Computed values

r2SCAN gives a neutral interstitial O atom in InAlP2 in Pmm2, No. 25 (24-atom cell) a calculated max. energy gap near E_F of 1.673 eV and a calculated E_LUMO − E_HOMO of 1.673 eV. In experiments on Al0.5In0.5P (alloy, F-43m), the smallest direct gap is 2.69 eV (film, 5 K).
CAM-B3LYP predicts that gamma-tellurium(IV) oxide in P212121, No. 19 has a calculated max. energy gap near E_F of 7.236 eV and a calculated E_LUMO − E_HOMO of 7.236 eV. Experimentally, TeO2 (P43212) has a band gap of 3.69 eV (powder, 295 K, diffuse reflectance).